Simulation summary

r²SCAN run on K2InH2(BH4) (P21/c) finished: calculated bandgap energy = 1.41 eV
r²SCAN+rVV10 run on 2H-WTe2 (P63/mmc) finished: density = 9.46 g/cm3, energy above the convex hull of competing phases = 30 meV atom⁻¹, energy of cohesion = 4.55 eV atom⁻¹; vs experiment: WTe2 (Pmn21): density = 9.4 g/cm³
r²SCAN run on monoclinic Tl3YF6 (thallium yttrium fluoride) (P21/c) finished: heat of formation = -2.88 eV atom⁻¹
r²SCAN+rVV10 run on chalcopyrite copper gallium selenide finished: heat of formation = -0.56 eV atom⁻¹; vs experiment: formation enthalpy = -316.6 kJ/mol
GGA-PBE run on orthorhombic K3Ni2O4 (potassium nickel oxide) (Cmcm) finished: density = 3.31 g/cm3, energy above the convex hull of competing phases = -10 meV atom⁻¹, energy of cohesion = 3.96 eV atom⁻¹, N(E_F) = 0.51 per eV per atom
HSE run on orthorhombic TlPaSe3 (thallium protactinium selenide) (Pnma) finished: calculated bandgap energy = 1.73 eV
r²SCAN+rVV10 run on TiMn4Ga2Sn (I4/mmm) finished: calculated bandgap energy = 0.00 eV
r²SCAN+rVV10 run on tetragonal MoOTe (P4/nmm) finished: cell volume per atom = 17.4 Å³ per atom
r²SCAN run on triclinic CsMgTaO4 (cesium magnesium tantalum oxide) (P-1) finished: density = 5.77 g/cm3, energy above the convex hull of competing phases = 42 meV atom⁻¹, energy of cohesion = 5.95 eV atom⁻¹
r²SCAN run on tetragonal rubidium tetraperoxoniobate (Rb3Nb(O2)4) (I-42m) finished: heat of formation = -1.53 eV atom⁻¹
r²SCAN+U run on monoclinic MnV2O7 (manganese vanadium oxide) (C2/m) finished: largest local moment = 2.45 μB, net magnetization = 0.00 T, energy change from FM to the most stable non-FM ordering = -10 meV per magnetic atom
r²SCAN run on tetragonal MnNa2SiSe4 (I-4) finished: density = 3.48 g/cm3, energy of cohesion = 3.50 eV atom⁻¹
HSE run on trigonal Li2MgS2 (lithium magnesium sulfide) (P3m1) finished: calculated bandgap energy = 4.21 eV
r²SCAN+rVV10 run on trigonal CoFeTe2 (cobalt iron telluride) (P-3m1), treated as non-magnetic finished: density = 9.05 g/cm3, energy of cohesion = 3.54 eV atom⁻¹, N(E_F) = 0.816 per eV per atom
r²SCAN run on LiMnPd2 (Fm-3m) finished: largest local moment = 4.12 μB, net magnetization = 0.96 T, magnitude of the spin polarisation P at the Fermi energy = 5 %, energy change from FM to the most stable non-FM ordering = 4 meV per magnetic atom
HSE run on orthorhombic intermetallic Li3CaMg2Bi3 (Imm2) finished: magnetization M = 0.00 μB/atom
r²SCAN run on Ti2NiBeP2 (Pmn21) finished: density = 5.16 g/cm3, energy above the convex hull of competing phases = 58 meV atom⁻¹, energy of cohesion = 5.07 eV atom⁻¹, N(E_F) = 0.19 per eV per atom
HSE run on Li2BaSi2N4 (P2/m) finished: calculated bandgap energy = 3.74 eV
r²SCAN+D4 run on Cd(OH)2 (Cm) finished: calculated bandgap energy = 2.32 eV; vs experiment: Cd(OH)2 (P-3m1): band gap = 4.45 eV (nanostructure, 40 nm, optical absorption)
r²SCAN run on rhombohedral Rb2LiVCl6 (rubidium lithium vanadium chloride) (R-3m) finished: heat of formation = -2.02 eV atom⁻¹
r²SCAN+D4 run on AgScP2Se6 (P-31c) finished: magnetization M = 0.00 μB/atom
r²SCAN run on TiPdAl (P-62m) finished: largest local moment = 0.57 μB, net magnetization = 0.05 T, magnitude of the spin polarisation P at the Fermi energy = 38 %, energy change from FM to the most stable non-FM ordering = -8.8 meV per magnetic atom
r²SCAN run on Mn3Fe4P (Im-3m) finished: density = 7.62 g/cm3, energy above the convex hull of competing phases = 294 meV atom⁻¹, energy of cohesion = 3.88 eV atom⁻¹, N(E_F) = 0.71 per eV per atom
GGA-PBE run on inverse perovskite InSc3C finished: magnetization M = 0.00 μB/atom